When Cd4SSeTe2 (R3m) is calculated with GGA-PBEsol (remark: without LO-TO splitting), the highest zone-center phonon frequency is 264 cm⁻¹.

When RhCu2Ga (P4/mmm) (+3% strain along the [110] axis, no transverse cell relaxation) is calculated with SevenNet-0 (machine-learned potential) (remark: without LO-TO splitting), the highest zone-center phonon frequency is 211 cm⁻¹.

When BeSe (P4/nmm) is calculated with r²SCAN+D3(BJ) (remark: without LO-TO splitting), the highest zone-center phonon frequency is 619 cm⁻¹. Experimentally, BeSe (F-43m) has a highest zone-centre phonon of 501 cm⁻¹ (film, Raman scattering).

When Ti4Cr (I4/m) (biaxially strained by +3% in the (001) plane) is calculated with CHGNet 0.3.0 (machine-learned potential) (remark: without LO-TO splitting), the highest zone-center phonon frequency is 185 cm⁻¹.

When In5P4Sb (I-4) is calculated with PET-OMat-S (machine-learned potential) (remark: without LO-TO splitting), the highest zone-center phonon frequency is 315 cm⁻¹.

We ran MACE-MPA-0 (machine-learned potential) on Cu2As (Fm-3m) (remark: without LO-TO splitting) and found that its highest zone-center phonon frequency is 173 cm⁻¹.

When Zr4MgSn (I422) is calculated with PET-OMat-S (machine-learned potential) (remark: without LO-TO splitting), the highest zone-center phonon frequency is 335 cm⁻¹.

We ran HSE06 on AgAuCuNbTe4 (P222) (remark: without LO-TO splitting) and found that its highest zone-center phonon frequency is 250 cm⁻¹.

We ran rVV10 on ZrSSe (P21/m) (biaxially strained by -0.75% in the (100) plane) (remark: without LO-TO splitting) and found that its highest zone-center phonon frequency is 305 cm⁻¹.

We ran GGA-PBEsol on Pb3CdTe4 (C2/m) (remark: without LO-TO splitting) and found that its highest zone-center phonon frequency is 111 cm⁻¹.

When As4Se4Br3Cl (Cm) (using the Sb4Se4Br3Cl cell parameters) is calculated with rVV10 (remark: without LO-TO splitting), the highest zone-center phonon frequency is 241 cm⁻¹.

We ran LDA on V3Te2 (I4/mmm) (remark: without LO-TO splitting) and found that its highest zone-center phonon frequency is 341 cm⁻¹.

When InGa3P3Sb (P3m1) is calculated with r²SCAN (remark: without LO-TO splitting), the highest zone-center phonon frequency is 365 cm⁻¹.

When BaAu3Ga2 (P6/mmm) is calculated with MACE-MPA-0 (machine-learned potential) (remark: without LO-TO splitting), the highest zone-center phonon frequency is 151 cm⁻¹.

When davemaoite (CaSiO3) (Pm-3m) is calculated with GGA-PBEsol (remark: without LO-TO splitting), the highest zone-center phonon frequency is 735 cm⁻¹.

When AuAgCl6 (R-3) is calculated with WC (remark: without LO-TO splitting), the highest zone-center phonon frequency is 299 cm⁻¹.

We ran r²SCAN on K2Li2SeTe (P4mm) (+2.4% [110] uniaxial strain) (remark: without LO-TO splitting) and found that its highest zone-center phonon frequency is 344 cm⁻¹.

When CdSnSiO5 (C2/c) (pressurized to 4 GPa) is calculated with MACE-MPA-0 (machine-learned potential) (remark: without LO-TO splitting), the highest zone-center phonon frequency is 925 cm⁻¹.

We ran r²SCAN on Ca2CdO3 (Immm) (remark: without LO-TO splitting) and found that its highest zone-center phonon frequency is 420 cm⁻¹.

When TaPt2SSe5 (P3m1) (at 1 GPa) is calculated with rVV10 (remark: without LO-TO splitting), the highest zone-center phonon frequency is 303 cm⁻¹.

When CsMgBr3 (P63/mmc) (using the CsMgI3 cell parameters) is calculated with PET-OMat-S (machine-learned potential) (remark: without LO-TO splitting), the highest zone-center phonon frequency is 263 cm⁻¹.

We ran GGA-PBEsol on ScPtCoIn (F-43m) (remark: without LO-TO splitting) and found that its highest zone-center phonon frequency is 241 cm⁻¹.

When HgZn3STe3 (P3m1) (+0.8% biaxial strain in the (10-10) plane) is calculated with r²SCAN (remark: without LO-TO splitting), the highest zone-center phonon frequency is 300 cm⁻¹.

We ran MACE-MPA-0 (machine-learned potential) on Y2ScInN4 (P4/mmm) (remark: without LO-TO splitting) and found that its highest zone-center phonon frequency is 468 cm⁻¹.